Calculated properties

NbMo<sub>3</sub>S<sub>8</sub> [Imm2], -2.4% uniaxial strain along [100], other dimensions held by PBE+D3(BJ) -> mean distance to the nearest neighbour 2.397 Å, shortest distance from Nb to its first shell of neighbours 2.422 Å, longest distance from Nb to its first shell of neighbours 2.443 Å
KLaZr<sub>2</sub>O<sub>6</sub> [P4/mmm] by GGA-PBE (remark: doubtful) -> hole mass (harmonic mean over directions) 1.658 m_e
potassium metasilicate (K<sub>2</sub>SiO<sub>3</sub>) [C2/c], on the lattice of K2CO3 by mBJ -> electron effective mass 0.70 electron masses
TaMoCN [Cm], on the lattice of TaNbCN by rev-vdW-DF2 -> density of states at the Fermi level 0.145 states/eV per atom
ZrGeO4 [Cmmm] by PET-OMat-S (machine-learned potential) -> volume 11.5 Å³ per atom; vs experiment: ZrGeO4 (I41/a): volume = 10.41 Å³/atom (diffraction)
WNiCuAl [P4mm] by PET-OMat-S (machine-learned potential) -> shear modulus (Hill average) 83.11 GPa, Young's modulus (Hill average) 216.7 GPa, elastic constant C11 277.1 GPa, elastic constant C12 140.4 GPa, elastic constant C13 156.1 GPa, elastic constant C33 208.4 GPa
Tl2DyCuCl6 [Fm-3m] by HSE -> largest spin moment on one atom 4.904 μB
YPb<sub>2</sub>PS<sub>6</sub> [Fm-3m] by GGA-PBEsol -> density of states within about 0.2 eV of the Fermi level 0.356 states/eV per atom